First-principles data

Formula; Symmetry; Case; Method; Remark; Result; measured
Nb3WO8; Immm; -; DFT (PBEsol); -; formation energy per atom -2.47 eV atom⁻¹; -
ordered W0.5Mo0.5S3; P4/mmm; -; DFT (r2SCAN); -; "theoretical density 3.867 g/cm3; mean nearest-neighbour distance 2.327 angstrom; lattice parameter a 4.661 angstrom; c-axis length 9.331 angstrom; avg. NN distance at the S site (2 neighbors) 2.331 angstrom"; -
L10-ordered MnIr; -; -; DFT (LDA); -; calculated electronic band gap 0.00 eV; -
HgCdSnSe2S2; C2; -; GLLB-SC; -; hole conductivity effective mass (directional harmonic mean) 0.372 m0; -
WTeO3Se3; Cmm2; at 4 GPa; r²SCAN+rVV10; -; calculated electronic band gap 0.00 eV; -
tetrataenite (NiFe); -; +1.5% uniaxial strain along [001]; CHGNet 0.3.0 (machine-learned potential); without LO-TO splitting; highest Γ-point phonon frequency 165 cm⁻¹; -
In2GaAlN4; P3m1; -; hybrid DFT (HSE06); -; calculated electronic band gap 1.44 eV; -
Ba2OCl2; Cmmm; -; DFT (LDA); doubtful; hole conductivity effective mass (directional harmonic mean) 2.197 m0; -
CuGaBr4; C2/m; +0.5% uniaxial strain along [010]; DFT (LDA); -; "energy difference ΔE with respect to the unstrained lattice 0.108 meV/atom; uniaxial stress σ (positive in tension) 0.301 GPa"; -
rock-salt sodium bromide; -; at 1.5 GPa; rSCAN; -; calculated lowest direct bandgap 5.037 eV; NaBr (rock-salt, Fm-3m) at ambient pressure: band gap 7.5 eV (approximate)
TiSnSi2O8; P3; -; DFT (PBE); -; hole conductivity effective mass (directional harmonic mean) 1.587 m0; -
Co2PdNi4; R-3m; -; EAM (force field); -; "G_VRH 68.46 GPa; Hill Young's modulus EH 181.6 GPa; elastic tensor component C11 285.2 GPa; elastic tensor component C12 126.7 GPa; elastic tensor component C13 108.0 GPa; elastic tensor component C33 311.4 GPa"; -
vacancy-ordered double perovskite cesium hexachlorostannate(IV); -; -; DFT (PBE); -; "theoretical density 3.227 g/cm3; mean nearest-neighbour distance 2.768 angstrom; lattice parameter a 10.71 angstrom; average Cl-site bond length (first coordination sphere) 2.475 angstrom"; a = 10.37 Å (K2PtCl6 type (J1_1))
ordered AlSb0.75As0.25; P-43m; -; PET-OMat-S (machine-learned potential); without LO-TO splitting; highest Γ-point phonon frequency 341 cm⁻¹; -
Ga2AlSb3; P3m1; -; DFT (PBE); -; "G_VRH 27.07 GPa; Hill Young's modulus EH 67.36 GPa; elastic tensor component C11 83.89 GPa; elastic tensor component C12 25.62 GPa; elastic tensor component C13 20.62 GPa; elastic tensor component C33 93.45 GPa"; -
AgCu2Al; R3m; -; rSCAN; -; DOS near EF (about ±0.2 eV) 0.260 states/eV per atom; -
ordered AlP0.5As0.5; Pmn21; -; DFT (LDA); doubtful; average high-frequency dielectric constant 8.923; -
Ca2NbWO6; P4/m; at 8 GPa; DFT (r2SCAN); -; "lattice parameter a 5.427 angstrom; c-axis length 3.977 angstrom; theoretical density 6.420 g/cm3; mean nearest-neighbour distance 2.073 angstrom; avg. NN distance at the Ca site (12 neighbors) 2.763 angstrom"; -
In2GaAlS5O; Cm; -; DFT (r2SCAN); -; hole conductivity effective mass (directional harmonic mean) 1.217 m0; -
InGa3Se2S2; P3m1; +2% biaxial strain in the (0001) plane; DFT (LDA); -; atomic volume 23.9 Å³/atom; -
carbon; Fd-3m; -3% uniaxial strain along [001]; non-SCC DFTB (tight binding); -; atomic volume 5.6 Å³/atom; unstrained C (Fd-3m): volume 5.67 Å³/atom (283 K, diffraction)
magnesium metaniobate; Cmmm; -; DFT (PBEsol); -; calculated electronic band gap 2.23 eV; MgNb2O6 (Pbcn): optical gap 4.2 eV (single crystal, 15 K, optical absorption edge)
CoZnMn4O8; F-43m; -; PBE+U; -; largest on-site spin moment 4.080 μ_B; -
olivine sodium manganese(II) phosphate; Pnma; -; PBE+U; -; formation energy per atom -2.58 eV atom⁻¹; -
BaSrNbTiO6; Pmmm; -; optB88-vdW; -; DOS near EF (about ±0.2 eV) 0.221 states/eV per atom; -
AgBiO2; R-3m; +0.5% biaxial strain in the (0001) plane; DFT (PBE); -; electron effective mass m* 0.45 m0; -
γ-cuprous iodide; -; -; DFT (PBE); -; bulk elastic modulus 39 GPa; bulk modulus 36.6 GPa (powder, high-pressure neutron diffraction)
ordered Ge0.5Si0.5O2; Cmmm; -; revPBE+D3(BJ); -; electron effective mass m* 0.35 m0; -
lutetium orthoniobate; P-4m2; -; DFT (PBE); -; "theoretical density 7.970 g/cm3; mean nearest-neighbour distance 2.076 angstrom; lattice parameter a 3.574 angstrom; c-axis length 5.413 angstrom; avg. NN distance at the Lu site (4 neighbors) 2.146 angstrom"; -
ZnAl6SnN8; Pm; -4.5% uniaxial strain along [010], other dimensions held; DFT (PBE); doubtful; energy difference ΔE with respect to the unstrained lattice 25.25 meV/atom; -
gray antimony (Sb); -; +2% biaxial strain in the (0001) plane; PBE+SOC; doubtful; DOS near EF (about ±0.2 eV) 0.095 states/eV per atom; -
CdSnGe2O7; C2; -; DFT (r2SCAN); -; "lattice parameter a 6.912 angstrom; unit-cell parameter b 8.669 angstrom; c-axis length 4.866 angstrom; theoretical density 5.689 g/cm3; mean nearest-neighbour distance 1.817 angstrom; conventional unit cell angle β 102.1 degrees"; -